Simulation summary

Mn₂SeTe in R3m, no. 160, on the lattice of Zn2SeTe by PBE => magnetic moment 2.39 μB/atom
KLaCr₂O₆ in P4/mmm, no. 123, at 8 GPa by r2SCAN => magnetic moment 0.40 μB/atom
LaCrGe₃ in P6₃/mmc, no. 194, +1.5% biaxial strain in the (10-10) plane by PBEsol => magnetic moment 0.25 μB/atom [observed: unstrained LaCrGe3 (hexagonal, P63/mmc): saturation moment per atom = 0.25 μB]
PdFe₂ in Immm, no. 71 by vdW-DF2 (remark: doubtful: it relaxed to a cell whose proportions differ from the given one's by over 8%) => magnetic moment 2.03 μB/atom
PrNi₂Si₃ in P6/mmm, no. 191 by PBE => magnetic moment 0.00 μB/atom
GeMn₂O₄ in Fd3̄m, no. 227 by HSE06 (remark: not the ground state) => magnetic moment 1.43 μB/atom
WVS3Se in P3m1 by r2SCAN => magnetic moment 0.16 μB/atom
spinel FeIn₂S₄, spins ferromagnetic by PBE => magnetic moment 0.57 μB/atom
Pb₂SbVO₆ in Amm2, no. 38 by PBE => magnetic moment 0.15 μB/atom
Ti3Mn3InP in Amm2, on the lattice of Ti3Mn3InAs by LDA (remark: doubtful) => magnetic moment 0.58 μB/atom
Cs₆Cr₂O₅ in Cm, no. 8, -0.5% uniaxial strain along [100] by PBE => magnetic moment 0.31 μB/atom
CaFeSi2O6 in C2/c, -1.5% uniaxial strain along [001] by PBEsol => magnetic moment 0.40 μB/atom
Li₃CuV₂O₆ in C2/m, no. 12 by r2SCAN => magnetic moment 0.17 μB/atom
Co₂NiAl in Pmmm, no. 47, on the lattice of Co2PtAl by PBEsol => magnetic moment 0.74 μB/atom
CuBeCl₄ in P4̄m2, no. 115 by PBE+D3(BJ) => magnetic moment 0.07 μB/atom
FeCoPd in Pmm2, no. 25 by PBEsol => magnetic moment 1.65 μB/atom
VBr₃, nanosheet, +1.5% biaxial strain in its plane by PBE+U => magnetic moment 0.50 μB/atom
Mn₂CdZnO₄ in P4/mmm, no. 123, on the lattice of Mg2CdZnO4 by PBE => magnetic moment 1.23 μB/atom
L10 NiFe in P4/mmm, no. 123, +1% biaxial strain in the (001) plane by r2SCAN => magnetic moment 1.74 μB/atom [observed: unstrained Fe0.5Ni0.5 (alloy, Fm-3m): saturation moment per atom = 1.56 μB (single crystal, 300 K, disordered, volume magnetization)]
HfMo₂ReS₈ in P3m1, no. 156, -4.5% uniaxial strain along [0001] by LDA => magnetic moment 0.00 μB/atom
RuPBr in P6̄m2, no. 187 by r2SCAN => magnetic moment 0.64 μB/atom
FeCoPdNi in Pmmm, no. 47, +2.4% shear strain between [001] and [100] by PBE => magnetic moment 1.38 μB/atom [observed: unstrained FeCoPdNi (alloy, Fm-3m): saturation moment per atom = 1.453 μB (50 K, isothermal magnetization)]
SrCaCr2Bi4 in P4mm by PBE (remark: not the ground state) => magnetic moment 0.98 μB/atom
CrZrCN in R3m, no. 160, -1% biaxial strain in the (0001) plane by r2SCAN+rVV10 (remark: not the ground state) => magnetic moment 0.68 μB/atom
SrRu₂ZrO₆ in R32, no. 155, on the lattice of SrFe2ZrO6 by PBEsol => magnetic moment 0.12 μB/atom
Fe₅Cu₃ in I4/mmm, no. 139 by PBE => magnetic moment 1.60 μB/atom
MnZnSeTe in P3m1, no. 156 by PBE (remark: not the ground state) => magnetic moment 1.19 μB/atom
Ba₃SrMn₄F₁₆ in Cm, no. 8 by PBE+U => magnetic moment 0.00 μB/atom
Mn₂ZnTe₃ in P3̄m1, no. 164, -1.5% uniaxial strain along [0001], other dimensions held by LDA => magnetic moment 1.22 μB/atom
BaMn₂Bi₂ in I4/mmm, no. 139, +3.6% biaxial strain in the (100) plane by PBEsol => magnetic moment 0.00 μB/atom
MnZnTe2 in Cm, +1.5% biaxial strain in the (010) plane by rev-vdW-DF2+U => magnetic moment 0.00 μB/atom
EuTe in Fm3̄m, no. 225, -1% uniaxial strain along [111] by PBE => magnetic moment 3.49 μB/atom